Computed values

ordered Hg0.25Zn0.75Te (space group Pmn2_1) by DFT (r2SCAN) → volume per atom 30.1 Å³/atom
Sn2O3 (space group P2_1/c) by hybrid DFT (HSE06) → volume per atom 15.3 Å³/atom
BiZr8 (space group I4/mmm) by DFT (r2SCAN) → volume per atom 23.4 Å³/atom
antiperovskite Ti3InC (space group Pm-3m) by DFT (r2SCAN) → volume per atom 15.2 Å³/atom
Ti3HgN2 (space group P6_3/mmc) by DFT (r2SCAN) → volume per atom 12.6 Å³/atom
ordered Hf0.5Zr1.5Se3 (space group C2/m) by DFT (r2SCAN) → volume per atom 23.1 Å³/atom
OsSc3C4 (space group Immm) by DFT (r2SCAN) → volume per atom 11.5 Å³/atom; vs expt.: volume 11.51 Å³/atom (293 K, diffraction)
Ba3Ta2O8 (space group R-3m) by hybrid DFT (HSE06) → volume per atom 17.6 Å³/atom
Y6Sb5Te (space group C2/m) by DFT (r2SCAN) → volume per atom 29.8 Å³/atom
PbSb2O6-type SrSb2O6 by DFT (r2SCAN) → volume per atom 14.5 Å³/atom; vs expt.: volume 14.35 Å³/atom (294 K, diffraction)
filled skutterudite Fe4LaAs12 (space group Im-3) by DFT (r2SCAN) → volume per atom 16.9 Å³/atom
Fe7Si2 (space group P-3m1) by DFT (r2SCAN) → volume per atom 11.3 Å³/atom
AlNiDy (space group P-62m) by DFT (r2SCAN) → volume per atom 17.8 Å³/atom
Al2CuS4 (space group Fd-3m) by DFT (r2SCAN) → volume per atom 17.3 Å³/atom
NiBaH4 (space group Cmcm) by DFT (r2SCAN) → volume per atom 11.5 Å³/atom
Rh2NiO4 (space group I4_1/amd) by DFT (r2SCAN) → volume per atom 10.9 Å³/atom